* Tl2MoI6 (thallium molybdenum iodide) (space group #148): r²SCAN+rVV10 net moment 0.22 μB/atom
* Pt3Ge2 (space group Pnma), interstitial Li: DFT-r2SCAN binding energy of one added Li atom 0.31 eV, voltage for one added Li atom 0.31 V, volume that one added Li atom takes up 7.6 Å³, change of the cell's net moment with one Li atom added 0.00 μB
* Mg2C (magnesium carbide) (space group #225), (111) surface: DFT-r2SCAN surface energy 0.97 J/m2
* Sr2Cu2ZnO2S2 (space group I4/mmm): DFT-r2SCAN net moment 0.00 μB/atom
* SrV3O8 (strontium vanadium oxide) (space group #12): r²SCAN+U energy of formation -2.63 eV/atom
* Pb15Tm8SnSb8O48 (space group #1): r²SCANh (remark: 4f levels left out) calculated band gap with spin-orbit coupling 3.33 eV
* Sb3Te4 (space group #166): r²SCAN+rVV10 density 6.50 g/cm³, energy above competing phases 66 meV/atom, cohesive energy 2.69 eV/atom, states at Fermi level 0.51 per eV per atom
* Hf3AuN (space group Pm-3m), neutral N vacancy: r²SCAN+rVV10 change of the net moment by a vacancy 0.00 μB
* Na2Ta4O11 (sodium tantalum oxide) (space group #167): DFT-r2SCAN shear modulus 58 GPa, Young's modulus 156 GPa
* HfGeO4 (space group #88): DFT-r2SCAN volume 10.3 Å³/atom; vs measured: volume 10.34 Å³/atom (diffraction)
* Cs4SeCl2 (space group #141): r²SCAN+rVV10 calculated least direct gap 2.12 eV
* Mg15HgCd8Te8Se16 (space group #1): HSEsol net moment 0.00 μB/atom
* zeta-Nb2O5, interstitial Na atom (Na_{i}): r²SCAN, against HSE06's band edges defect's donor level, below the conduction-band bottom 0.22 eV, defect's deepest level, from the nearer band edge 0.22 eV
* monoclinic WO2: r²SCAN+U energy of formation -1.98 eV/atom; vs measured: formation enthalpy -589.5 kJ/mol (monoclinic, 298 K)
* PbS2 (lead sulfide) (space group #140), interstitial Fe atom (Fe_{i}): r²SCAN, against HSE06's band edges defect's acceptor level, above the valence-band top 0.16 eV, defect's deepest level, from the nearer band edge 0.16 eV
* Tl4V2O7 (thallium vanadium oxide) (space group #164), (0001) surface: band alignment (HSE06, as a correction to r²SCAN) barrier for electrons from cubic SiC by HSE06 2.52 eV, barrier for holes from cubic SiC by HSE06 -1.30 eV, limiting barrier from cubic SiC by HSE06 at the most stable face -1.30 eV
* WMo7 (space group Im-3m): DFT-r2SCAN energy of formation 0.00 eV/atom
* ZnIn2GeN4 (space group #31): the study of doping limits (r²SCAN+rVV10, against HSE06's band edges) p-type doping limit above the valence-band top 1.34 eV, n-type doping limit below the conduction-band bottom -1.18 eV
* Ti2GeSi3 (space group C2221), dilute Tc solute: DFT-r2SCAN heat of solution of Tc on Ti's site -1.20 eV, heat of solution of Tc on Ti's site at saturation 0.28 eV, change of volume by one atom of Tc on Ti's site -5.2 Å³
* SrCaSi (strontium calcium silicide) (space group #62): derived from HSE06, and from the study of doping limits (r²SCAN, against HSE06's band edges) span between the two doping limits 1.82 eV
* LiAgSiF6 (space group #163): r²SCAN+rVV10 density-of-states mass of the electrons 0.64 mₑ, density-of-states mass of the holes 25.51 mₑ, electrons' least distance to the next band, among the states near their edge 1.13 eV, electron mass in the lightest direction 0.59 mₑ, electron mass in the heaviest direction 0.68 mₑ, distance from the electrons' edge to the other spin's 0.00 eV
* BiSb7Te12 (space group #12): r²SCAN+D4 energy of a vacancy of Te in a face 1.52 eV
* RbNdS2 (rubidium neodymium sulfide) (space group #166): G0W0 with the Bethe-Salpeter equation (from r²SCAN) (remark: estimated for the indirect exciton, with the direct one at 4.08 eV; 4f levels left out) calculated optical gap by G0W0 and the Bethe-Salpeter equation 3.57 eV
* SrZnF4 (strontium zinc fluoride) (space group #88): r²SCAN+rVV10 volume 14.1 Å³/atom; vs measured: volume 14.42 Å³/atom (diffraction)